Computed values

[DFT-LDA] barium titanium platinum oxide (Ba₂TiPtO₆) (Fm3̄m, cubic): computed smallest direct gap = 1.053 eV
[GW (G0W0 from HSE06)] Na2CuTaS4 (I-42m): computed smallest direct gap = 2.943 eV
[B3LYP+SOC] paraelectric BaAl₂O₄, [11̄00] axis strained uniaxially by -0.75%: computed smallest direct gap = 6.043 eV, energy relative to the unstrained cell = 0.318 meV/atom, uniaxial stress, positive in tension = -0.891 GPa [experiment: BaAl2O4 (P63): optical gap = 6.5 eV (roughly, at 10 K, by ultraviolet excitation spectroscopy, on a powder)]
[DFT-LDA] TlNaTeBr₄Cl₂ (C2, monoclinic) (remark: doubtful: it relaxed to a cell whose proportions differ from the given one's by over 8%): computed smallest direct gap = 1.945 eV